{"formula": "hexagonal diamond Si", "case": "ε_biax = +4.5% in the (0001) plane", "xc": "rSCAN", "atomic volume [Å^3/atom]": 22, "measured": "unstrained Si (Fd-3m): volume = 20.02 Å³/atom (298 K, diffraction)"}
{"formula": "ordered In0.75Ga0.25P", "sg": "R3m", "case": "ε_biax = -0.8% in the (0001) plane", "xc": "CHGNet 0.3.0+D3(BJ) (machine-learned potential)", "atomic volume [Å^3/atom]": 24}
{"formula": "InGaTe2", "sg": "P-3m1", "xc": "PET-OMat-S+D3(BJ) (machine-learned potential)", "E_f [eV per atom]": -0.3}
{"formula": "Li2InSi", "sg": "P6_3/mmc", "case": "at p = 2 GPa", "xc": "PBEsol", "remark": "doubtful", "DOS within ~0.2 eV of E_F [states/eV per atom]": 0.464}
{"formula": "ordered HgSe0.25Te0.5S0.25", "sg": "Aem2", "xc": "PBEsol", "computed bandgap [eV]": 0.0}
{"formula": "Cu2ZnSiO4", "sg": "P-3m1", "xc": "PBE", "magnetic moment per atom [μ_B/atom]": 0.0}
{"formula": "Fe3PtB2", "sg": "Fmm2", "xc": "TPSS", "DOS within ~0.2 eV of E_F [states/eV per atom]": 0.465, "DOS spin polarization near E_F [%]": -30.63, "highest spin moment of any atom [Bohr magnetons]": 2.341}
{"formula": "ordered TiTa0.5Nb0.5Al6", "sg": "Pmmm", "case": "uniaxial strain ∥ [100]: +2%", "xc": "r2SCAN", "longest Al bond length in the first coordination shell [Å]": 2.905, "average lateral strain [%]": -0.468}
{"formula": "Sb2SeTe2", "sg": "C2/m", "case": "ε_biax = +1.5% in the (001) plane", "xc": "LDA", "remark": "doubtful: the gap is so narrow that the bands may be crossed or inverted", "computed minimum direct band gap [eV]": 0.052, "measured": "unstrained Sb2SeTe2 (alloy, R-3m): band gap = 0.42 eV (98 K, FTIR)"}
{"formula": "Be2ScN2Cl", "sg": "P-6m2", "xc": "SevenNet-l3i5+D3(BJ) (machine-learned potential)", "E_f [eV per atom]": -1.3}
{"formula": "Ta2V3CN4", "sg": "I4/mmm", "xc": "PBEsol", "E_f [eV per atom]": -1.0}
{"formula": "CaZn5O6", "sg": "P3m1", "xc": "MACE-MPA-0 (machine-learned potential)", "remark": "without LO-TO splitting", "maximum zone-center phonon frequency (no LO-TO splitting) [cm-1]": 548}
{"formula": "Ni2CuSn", "sg": "F-43m", "case": "at p = 1.5 GPa", "xc": "optB86b-vdW", "atomic volume [Å^3/atom]": 13, "measured": "Ni2CuSn (Fm-3m) at ambient pressure: volume = 13.05 Å³/atom (diffraction)"}
{"formula": "ordered InSe0.5S0.5", "case": "two-dimensional crystal, +1% equibiaxial in-plane strain", "xc": "optB88-vdW", "remark": "doubtful", "E_vac − E_VBM [eV]": 6.2}
{"formula": "SnGeO3", "sg": "C2/m", "case": "(001) plane strained biaxially by +1.5%, remaining dimensions unchanged", "xc": "rev-vdW-DF2", "harmonic mean of the directional hole effective masses [m0]": 0.517, "E(ε) − E(0) [meV atom⁻¹]": 3.299, "average in-plane stress (σ_xx + σ_yy)/2 (tensile > 0) [GPa]": 2.871}
{"formula": "TiMoN2", "sg": "P-6m2", "case": "on the lattice of ZrMoN2", "xc": "r2SCAN", "DOS within ~0.2 eV of E_F [states/eV per atom]": 0.469, "mean magnitude of the group velocity on the Fermi surface [10⁵ m/s]": 3.610}
{"formula": "CaZrC4", "sg": "P-1", "case": "(001) plane strained biaxially by +3.6%, remaining dimensions unchanged", "xc": "PBE", "density of states at the Fermi level [states/eV per atom]": 0.297, "E(ε) − E(0) [meV atom⁻¹]": 25.56, "average in-plane stress (σ_xx + σ_yy)/2 (tensile > 0) [GPa]": 7.755}
{"formula": "TiVSi4", "sg": "Amm2", "case": "-2.4% biaxial strain in the (010) plane", "xc": "SevenNet-l3i5 (machine-learned potential)", "atomic volume [Å^3/atom]": 14}
{"formula": "WTe2", "case": "two-dimensional crystal", "xc": "PBE", "computed minimum direct band gap [eV]": 1.043}
{"formula": "CrMoC", "sg": "P3m1", "xc": "PBE", "DOS within ~0.2 eV of E_F [states/eV per atom]": 0.674, "mean magnitude of the group velocity on the Fermi surface [10⁵ m/s]": 4.155, "directionally averaged bare plasma frequency [eV]": 5.376, "in-plane Drude plasma frequency [eV]": 5.004, "unscreened plasma frequency along c [eV]": 6.053, "(ρλ)_avg over directions [10⁻¹⁶ Ω m²]": 7.650}
{"formula": "ScInN2", "sg": "P4/mmm", "case": "+1% uniaxial strain along [001]", "xc": "LDA", "average lateral strain [%]": -0.258}
{"formula": "ordered AlP0.5Sb0.5", "sg": "P-4m2", "xc": "PBEsol", "crystal density [g/cm^3]": 3.493, "average distance from each atom to its closest neighbor [Å]": 2.473, "lattice parameter a [Å]": 4.109, "c [Å]": 5.819, "avg. NN distance at the Al site (4 neighbors) [Å]": 2.521}
{"formula": "GaB2As3", "sg": "P3m1", "xc": "PBEsol", "atomic volume [Å^3/atom]": 17}
{"formula": "TaVSi4", "sg": "P2", "case": "+3% biaxial strain in the (001) plane", "xc": "LDA", "DOS within ~0.4 eV of E_F [states/eV per atom]": 0.412, "average in-plane stress (σ_xx + σ_yy)/2 (tensile > 0) [GPa]": 12.73}
{"formula": "ordered TlCl0.5Br0.5", "sg": "R-3m", "xc": "WC", "minimum optical phonon frequency ω_min at the Γ point (imaginary modes negative) [cm-1]": 39.77}
{"formula": "HfV2O6", "sg": "C2", "xc": "PBE", "magnetic moment per atom [μ_B/atom]": 0.2}
{"formula": "NiPd", "sg": "P-6m2", "xc": "PBE", "E_f [eV per atom]": 0.1}
{"formula": "In5B3N8", "sg": "Cmm2", "xc": "PBEsol", "harmonic mean of the directional hole effective masses [m0]": 0.190}
{"formula": "MgO2", "sg": "R-3m", "xc": "GW (G0W0 from LDA)", "computed minimum direct band gap [eV]": 5.207, "measured": "MgO2 (Pa-3): optical gap = 4.41 eV (nanostructure, UV-Vis absorption)"}
{"formula": "ordered Mg0.5Zn0.5Al2O4", "sg": "F-43m", "xc": "MACE-MPA-0 (machine-learned potential)", "minimum optical phonon frequency ω_min at the Γ point (imaginary modes negative) [cm-1]": 195.2}
{"formula": "TiSnS4", "sg": "I-4", "xc": "LDA", "remark": "doubtful", "average high-frequency dielectric constant": 8.282}
{"formula": "zinc-blende InSb", "sg": "F-43m", "xc": "PW91", "atomic volume [Å^3/atom]": 36, "measured": "volume = 33.85 Å³/atom (diffraction)"}